BeS (beryllium sulphide) (P6$_3$/mmc, no. 194)
functional: GW (G0W0@PBE)
calculated band-gap energy: 2.21 eV
measured: BeS (F-43m): band gap 5.5 eV

MnFeCo$_3$Pd$_3$ (P4mm, no. 99), +0.8% biaxial strain in the (001) plane
functional: MACE-MPA-0 (machine-learned potential)
mean atomic volume: 13.4 Å³/atom

AlCo$_2$Ni (P2$_1$/m, no. 11), on the lattice of IrCo2Ni
functional: DFT (PBEsol)
calculated band-gap energy: 0.00 eV

GeSe (germanium monoselenide), sheet, +3% biaxial strain in its plane
functional: r²SCAN+rVV10
hole effective mass (harmonic mean over directions): 0.308 m_e

pyrite-type nickel diarsenide (Pa$\bar{3}$, no. 205)
functional: DFT (PBE)
wavenumber of the lowest-lying optical phonon at the Brillouin zone centre (negative if imaginary): 98.82 cm^-1

GaBPSb (P3m1, no. 156), -1.6% biaxial strain in the (10-10) plane
functional: DFT (LDA)
remark: without LO-TO splitting
top zone-centre optical mode: 701 cm^-1

IrCo$_3$ (Pm$\bar{3}$m, no. 221)
functional: AM05
remark: doubtful
mean atomic volume: 11.2 Å³/atom

Ni$_3$Cu (Pmmm, no. 47)
functional: DFT (PBE)
magnetic moment: 0.41 μB/atom

AgMgHBr$_2$ (P2/m, no. 10)
functional: PW91
remark: doubtful
effective mass of electrons: 0.42 m_e

GaAl$_2$AsSb$_2$ (P3m1, no. 156)
functional: SevenNet-0 (machine-learned potential)
Hill shear modulus: 19.67 GPa
Hill Young's modulus E$_H$: 52.14 GPa
stiffness matrix element C11: 76.49 GPa
stiffness matrix element C12: 35.97 GPa
stiffness matrix element C13: 34.00 GPa
stiffness matrix element C33: 87.67 GPa

SiSeCl$_2$ (C2/m, no. 12)
functional: rev-vdW-DF2
remark: doubtful
density of states within about 0.2 eV of the Fermi energy: 0.138 states/eV per atom

Hf$_5$C$_2$N$_3$ (R$\bar{3}$m, no. 166), +1.2% biaxial strain in the (0001) plane
functional: DFT (PBE)
(0001) out-of-plane strain: -0.700 %

WNb2 (P-3m1), +0.5% biaxial strain in the (0001) plane
functional: DFT (LDA)
density of states within about 0.2 eV of the Fermi energy: 0.933 states/eV per atom

CdHgSTe (P3m1, no. 156), -0.5% uniaxial strain along [0001]
functional: PBE0
calculated band-gap energy: 0.49 eV

Sr$_4$HfO$_6$ (R$\bar{3}$c, no. 167)
functional: PBE0@PBE
calculated min. direct gap: 6.119 eV

orthorhombic NiGe (Pnma), -0.8% uniaxial strain along [100]
functional: DFT (PBEsol)
lattice parameter a: 5.271 Å
cell parameter along the b axis: 3.455 Å
c-axis lattice parameter: 5.738 Å
density: 8.348 g cm⁻³
⟨d$_{NN}$⟩: 2.319 Å
shortest bond length from Ni to its first coordination sphere: 2.319 Å
measured: NiGe (Pnma): a = 5.4, b = 3.45, c = 5.85 Å (powder, X-ray diffraction, on the paper's own axes)

SrHgPBr (Pmm2, no. 25)
functional: DFT (PBE)
formation energy from the elements: -0.90 eV per atom

HgZnTe2 (P2)
functional: DFT (PBEsol)
formation energy from the elements: -0.17 eV per atom

Co$_2$Pt$_2$PbGe (P$\bar{6}$m2, no. 187)
functional: MACE-MPA-0 (machine-learned potential)
remark: without LO-TO splitting
top zone-centre optical mode: 187 cm^-1

AlBN$_2$ (P3m1, no. 156), at 20 GPa
functional: DFT (r2SCAN)
remark: doubtful
effective mass of electrons: 0.65 m_e

chalcopyrite CuInSe2 (I-42d), +2% biaxial strain in the (001) plane
functional: PET-OMat-S (machine-learned potential)
elastic strain energy: 3.267 meV atom⁻¹
average in-plane normal stress (+ tensile, − compressive): 1.024 GPa

Sr2HfNbO6 (P4/mmm)
functional: DFT (PBEsol)
density of states within about 0.2 eV of the Fermi energy: 0.230 states/eV per atom

ReMo2WS8 (P-6m2)
functional: PET-OMat-S (machine-learned potential)
remark: doubtful: it includes the strain energy of another functional's geometry
formation energy from the elements: -0.70 eV per atom

In$_2$Ga$_2$AlSb$_5$ (Imm2, no. 44)
functional: SevenNet-l3i5 (machine-learned potential)
remark: without LO-TO splitting
top zone-centre optical mode: 268 cm^-1